HSE03+SOC run on Zr2CaSrN4 [Imma] finished: mean atomic volume = 14 Å^3/atom
SevenNet-0 (machine-learned potential) run on CuRuO4 [P21/c] finished: mean atomic volume = 10 Å^3/atom
rev-vdW-DF2 run on boron phosphide [Fmm2] finished: mean atomic volume = 16 Å^3/atom; vs measured: BP (F-43m): volume 11.77 Å³/atom (diffraction)
r2SCAN run on MgHg2Te3 [Imm2] finished: mean atomic volume = 35 Å^3/atom
r²SCAN+rVV10 run on SnSr2S3 [C2/c] finished: mean atomic volume = 27 Å^3/atom
PBEsol+D3(BJ) run on BaGeAs2 [I-42d] finished: mean atomic volume = 27 Å^3/atom
PBEsol run on Al3PtCa [Fmm2] finished: mean atomic volume = 19 Å^3/atom
r2SCAN run on Bi2In2Au3 [C2/m] finished: mean atomic volume = 25 Å^3/atom